DFT results

compound & space group & case & method & remark & result & experiment \\
\hline
Au3 Pd8 & C2/m, monoclinic & (100) surface plane, 8.5 Å film & DFT-HSE06 & - & DOS near E$_{F}$ (about ±0.2 eV) 0.689 states/eV per atom & - \\
Bi2 Mg6 Rh1 & P$\bar{6}$2m, hexagonal & (10$\bar{1}$0) surface plane, 14.0 Å film & r2SCAN+SOC & - & DOS near E$_{F}$ (about ±0.2 eV) 0.222 states/eV per atom & - \\
Ni1 Sn3 & P6$_{3}$/m, hexagonal & (10$\bar{1}$0) surface plane, 12.2 Å film & optPBE-vdW & - & DOS near E$_{F}$ (about ±0.2 eV) 0.441 states/eV per atom & - \\
Nb1 W1 & Cmmm, orthorhombic & (010) surface plane, 11.3 Å film & WC & - & DOS near E$_{F}$ (about ±0.2 eV) 0.828 states/eV per atom & - \\
Co3 Ga1 Ti2 & P$\bar{3}$m1, trigonal & (10$\bar{1}$0) surface plane, 3.5 Å film & DFT-r2SCAN & doubtful & DOS near E$_{F}$ (about ±0.2 eV) 0.719 states/eV per atom; spin polarization around the Fermi energy -16.31 %; highest spin magnetic moment among all atomic sites 1.555 Bohr magnetons & - \\
PrRh2Si2 & I4/mmm & - & DFT-PBEsol & - & DOS near E$_{F}$ (about ±0.2 eV) 1.438 states/eV per atom; spin polarization around the Fermi energy 64.82 %; highest spin magnetic moment among all atomic sites 1.953 Bohr magnetons & ordered moment 2.99 μB (polycrystal, for Pr, neutron diffraction) \\
NbRuCo & - & (11-20) film, about 8 Å thick, with Al for the outermost Co & optPBE-vdW & - & DOS near E$_{F}$ (about ±0.2 eV) 0.732 states/eV per atom & - \\
Al3 Ni1 Y3 Zn2 & P$\bar{6}$2m, hexagonal & (10$\bar{1}$0) surface plane, 6.0 Å film & vdW-DF3-opt2 & - & DOS near E$_{F}$ (about ±0.2 eV) 0.993 states/eV per atom & - \\
Al2 C2 Cr1 Nb3 & P3m1, trigonal & (11$\bar{2}$0) surface plane, 6.1 Å film & DFT-HSE06 & - & DOS near E$_{F}$ (about ±0.2 eV) 0.364 states/eV per atom; spin polarization around the Fermi energy -16.64 %; highest spin magnetic moment among all atomic sites 2.587 Bohr magnetons & - \\
Ca2Zn3Al & Cm & (010) surface, 8.9 Å film & DFT-HSE06 & - & DOS near E$_{F}$ (about ±0.2 eV) 0.461 states/eV per atom & - \\
Al4 Co2 Pt1 Ru1 & - & (11$\bar{2}$0) slab, about 8 Å thick ({110} on the underlying cubic axes), with Ge for the outermost Al & DFT-PBEsol & - & DOS near E$_{F}$ (about ±0.2 eV) 0.552 states/eV per atom & - \\
VFePtPd & I-4m2 & (100) surface, 7.5 Å film & DFT-r2SCAN & doubtful & DOS near E$_{F}$ (about ±0.2 eV) 0.849 states/eV per atom; spin polarization around the Fermi energy -31.70 %; highest spin magnetic moment among all atomic sites 3.299 Bohr magnetons & - \\
Ag1 Al6 Ni1 Pt2 & P3m1, trigonal & - & DFT-HSE06 & - & DOS near E$_{F}$ (about ±0.2 eV) 0.164 states/eV per atom & - \\
Hf3Rh2NiGa3 & P-62m & (10-10) surface, 18.4 Å film & HSE12s & - & DOS near E$_{F}$ (about ±0.2 eV) 0.418 states/eV per atom & - \\
S6 Sn1 Ta1 Ti1 & Cm, monoclinic & two-dimensional structure, 1 layer & r2SCAN+rVV10+SOC & - & DOS near E$_{F}$ (about ±0.2 eV) 0.289 states/eV per atom & - \\
Sn1 Zr2 & - & (100) slab, about 8 Å thick, with Ge for the outermost Sn & DFT-PBEsol & - & DOS near E$_{F}$ (about ±0.2 eV) 1.180 states/eV per atom & - \\
In1 Pd2 Zr1 & P4/mmm, tetragonal & (110) surface plane, 7.2 Å film & DFT-PBEsol & - & DOS near E$_{F}$ (about ±0.2 eV) 0.759 states/eV per atom & - \\
Cu3 Sr1 & R$\bar{3}$m, rhombohedral & (11$\bar{2}$0) surface plane, 8.3 Å film & vdW-DF-cx & - & DOS near E$_{F}$ (about ±0.2 eV) 0.421 states/eV per atom & - \\
Au1 Mg4 Zn3 & R$\bar{3}$m, rhombohedral & (10$\bar{1}$0) surface plane, 4.0 Å film & DFT (LDA) & doubtful & DOS near E$_{F}$ (about ±0.2 eV) 0.412 states/eV per atom & - \\
Ag1 Mn1 Se2 & P$\bar{3}$m1, trigonal & (10$\bar{1}$0) surface plane, 6.5 Å film & optB88-vdW & - & DOS near E$_{F}$ (about ±0.2 eV) 0.366 states/eV per atom; spin polarization around the Fermi energy 99.95 %; highest spin magnetic moment among all atomic sites 4.040 Bohr magnetons & - \\
HfTi2Te6 & P-31m & sheet, 4 layers & HSE06+D3(BJ) & - & DOS near E$_{F}$ (about ±0.2 eV) 0.262 states/eV per atom & - \\
Cu1 In4 Pd1 & I422, tetragonal & - & DFT-PBEsol & doubtful & DOS near E$_{F}$ (about ±0.2 eV) 0.385 states/eV per atom & - \\
MgIn3Sn2 & Cmmm & (010) surface, 14.3 Å film & DFT-PBEsol & doubtful & DOS near E$_{F}$ (about ±0.2 eV) 0.517 states/eV per atom & - \\
Ba3 Cl2 Sn1 & - & (010) slab, about 10 Å thick (on the ordered crystal's own axes) & DFT-PBEsol & - & DOS near E$_{F}$ (about ±0.2 eV) 0.374 states/eV per atom & - \\